Computed values

## In2NP (P3m1)
DFT (PBE) results
volume: 21 Å^3/atom

## rock-salt AgCl (Fm-3m)
PBE+D3 results
volume: 21 Å^3/atom
measured: volume = 21.33 Å³/atom (diffraction)

## zincblende CdSe (F-43m, #216)
PBE+D3(BJ) results
volume: 29 Å^3/atom
measured: CdSe (P63mc): volume = 28.05 Å³/atom (diffraction)

## indium gallium aluminum antimonide (In2GaAlSb4) (Pm, #6)
PET-OMat-S (machine-learned potential) results
volume: 33 Å^3/atom

## magnesium zinc oxide (MgZn2O3) (P3m1, #156), +1.5% isotropic strain within the (0001) plane
PET-OMat-S (machine-learned potential) results
volume: 13 Å^3/atom

## aluminum nitride (AlN)
PET-OMat-S (machine-learned potential) results
volume: 11 Å^3/atom
measured: volume = 10.43 Å³/atom (diffraction)

## AgCuSn2 intermetallic (Pnnm, #58)
SevenNet-0 (machine-learned potential) results
remark: doubtful: it relaxed to a cell whose proportions differ from the given one's by over 8%
volume: 22 Å^3/atom

## gallium aluminum oxide (GaAlO3) (R3c, #161), -0.75% isotropic strain within the (10-10) plane
PET-OMAD-S (machine-learned potential) results
volume: 9 Å^3/atom

## lead bismuth telluride (PbBi2Te4) (I-4m2, #119), under 3 GPa pressure
DFT (PBEsol) results
volume: 33 Å^3/atom

## Ti2TaWN4 (P3m1), -1.5% biaxial strain in the (0001) plane
MACE-MPA-0 (machine-learned potential) results
volume: 10 Å^3/atom

## MnFePt6 intermetallic (Fm-3m, #225)
DFT (PBE) results
volume: 15 Å^3/atom

## scandium manganese aluminum carbide (ScMn2AlC) (P4/mmm, #123), ferromagnetic order
DFT (PBEsol) results
volume: 13 Å^3/atom

## Hf1 N5 Nb1 Ti2 Zr1 (Imm2, #44), uniaxial strain ε = -1% along [010]
DFT (PBEsol) results
volume: 10 Å^3/atom

## tungsten molybdenum silicide (W2MoSi6) (C2/m, #12), uniaxial strain ε = -0.75% along [100]
DFT (PBEsol) results
volume: 13 Å^3/atom

## barium iron sulfide (BaFe2S4) (P6_322, #182)
DFT (PBEsol) results
volume: 25 Å^3/atom

## palladium telluride (PdTe2) (Pa-3, #205), under 2 GPa pressure
DFT (PBE) results
volume: 25 Å^3/atom
measured: PdTe2 (P-3m1) at ambient pressure: volume = 23.90 Å³/atom (113 K, diffraction)

## tin bromide (SnBr4) (P2_1/c, #14)
rev-vdW-DF2 results
volume: 36 Å^3/atom
measured: volume = 38.96 Å³/atom (diffraction)

## Zr8C3N5 (C2/m), C2/m order with 29% unlike pairs
PET-OMat-S (machine-learned potential) results
volume: 13 Å^3/atom

## C1 Hf3 N4 Ti2 (R3m, #160)
DFT (PBE) results
volume: 11 Å^3/atom

## C15 CaAl2 (Fd-3m), +3% biaxial strain in the (001) plane
DFT-LDA results
volume: 21 Å^3/atom
measured: unstrained CaAl2 (Fd-3m): volume = 21.49 Å³/atom (diffraction)

## InAlSb2 (P-4m2), at 2 GPa
PBE+SOC results
volume: 32 Å^3/atom

## cesium rubidium chloride (CsRbCl8) (Pc, #7)
DFT (PBE) results
remark: doubtful
volume: 34 Å^3/atom

## VWN2 (Imm2), -2% uniaxial strain along [100]
PET-MAD-S 1.6 (machine-learned potential) results
volume: 9 Å^3/atom

## calcium strontium zirconium oxide (CaSrZr2O6) (Amm2, #38)
rigid-ion Morse (force field) results
volume: 14 Å^3/atom

## ZrAl2 intermetallic (P6/mmm, #191)
PET-OMAD-S (machine-learned potential) results
volume: 18 Å^3/atom

## WC-type NbN (P-6m2, #187), -2.4% isotropic strain within the (0001) plane
r2SCAN meta-GGA results
volume: 10 Å^3/atom
measured: unstrained NbN (P-6m2): volume = 10.44 Å³/atom (diffraction)

## silver aluminum telluride (AgAlTe2) (I-42d, #122)
DFT (PBEsol) results
volume: 30 Å^3/atom
measured: volume = 29.31 Å³/atom (diffraction)

## Bi2 Se1 Te2 (R-3m, #166), -1.5% isotropic strain within the (0001) plane
SevenNet-0+D3(BJ) (machine-learned potential) results
volume: 31 Å^3/atom

## Pt2GaBi intermetallic (Pmmn, #59), -3% isotropic strain within the (001) plane
PET-OMat-S (machine-learned potential) results
volume: 20 Å^3/atom

## LiLaCdP2 (Pmmm), at 5 GPa
DFT (PBE) results
volume: 19 Å^3/atom

## C1 Ge4 (Imma, #74)
DFT (PBEsol) results
volume: 18 Å^3/atom

## Nb3CrN4 (Imm2)
r2SCAN meta-GGA results
volume: 10 Å^3/atom